Ni₃Fe in I4/mmm, (100) facet, 3.5 Å film by PBE => surface energy 2.25 J/m2
3R-MoSSe in R3m, two-dimensional structure, 2 layers by r2SCAN => mean electron effective mass 0.54 m_e
VCr2O6 in P42/mnm, (001) surface, 4.3 Å film by PBEsol => largest spin moment on one atom 1.982 μB
CoNi₃Si₈ in Cmmm, Fe_{Ni} center (site 1 of 2), 1 in 6 by revPBE => density of states within about 0.4 eV of the Fermi level 0.204 states/eV per atom
Al3GaSb4 in P-43m by HSE06@PBE => theoretical band gap 1.08 eV
CuGaSSe in Cc by PBEsol => volume 20.1 Å³/atom
tetragonal rutile VO₂, (001) facet, 6.8 Å film by PBEsol (remark: doubtful: it includes the strain energy of another functional's geometry) => surface energy 1.39 J/m2
LaPt₅ in P6/mmm by SevenNet-l3i5 (machine-learned potential) => volume 19.1 Å³/atom; vs experiment: volume = 18.42 Å³/atom (diffraction)
Ga2Al2PN3 in Fmm2, (110) surface, 11.9 Å film by SevenNet-l3i5 (machine-learned potential) => surface energy 1.32 J/m2
InGaAl₂N₄ in P4̄2m, neutral Nᵢ center, 32-atom cell by PBE => net spin moment of the cell 1 μB, largest spin moment on one atom 0.372 μB
PtSe₂, two-dimensional structure by PBEsol => ionization energy 5.75 eV
BiSb3SeTe5 in Cm, neutral Te vacancy (site 4 of 5), 30-atom cell by r2SCAN+D3(BJ) => theoretical gap between filled and empty levels 0.185 eV
Sb4S3Te3 in C2/m, (010) surface, 4.1 Å film by PW91 => electron affinity 3.38 eV
Sc₂InAl₂N₅ in Imm2 by PBEsol => mean electronic relative permittivity 8.116, long-wavelength refractive index (mean over directions) 2.849
Cd₂HgZn₂Se₄S in Cm by Stillinger-Weber (force field) => bulk modulus 64 GPa
AlGaAsSb in Pm by PBE => mean distance from As to its 4 nearest neighbours 2.542 Å
AgBiAsCl in R3m by PET-MAD-S 1.6+D3(BJ) (machine-learned potential) => volume 24.6 Å³/atom
InSb in P3m1, Sn substituting for In, 1 in 18 by PBEsol => lattice constant a 4.634 Å, lattice constant c 7.519 Å, mean distance from the doped site to its 4 nearest neighbours 2.867 Å, change in volume per atom 0.636 %
wurtzite AlN in P63mc, C substituting for N, 1 in 18 by PBEsol => largest spin moment on one atom 0.326 μB
AlGaO₃ in R3c, (112̄0) facet, 7.3 Å film by PBE => ionization energy 7.04 eV
ordered W₀.₅Mo₀.₅O₃ in P4cc, vanadium-for-Mo substitution, 1 in 4 by PBEsol (remark: doubtful: the moment doesn't fit the electron count, so bands are partly filled on this k-mesh) => net spin moment of the cell 0.594 μB, largest spin moment on one atom 0.088 μB
HfSSe in P3m1, two-dimensional structure, 3 layers by PBE => electron affinity 5.08 eV
ordered InAs₀.₅P₀.₅ in P4̄m2 by WC (remark: doubtful: it includes the strain energy of another functional's geometry) => energy of mixing from InAs and InP in the F-43m structure 6.486 meV/atom
FeTeSe in Pmn2₁ by PET-OMat-S (machine-learned potential) => bulk modulus 114 GPa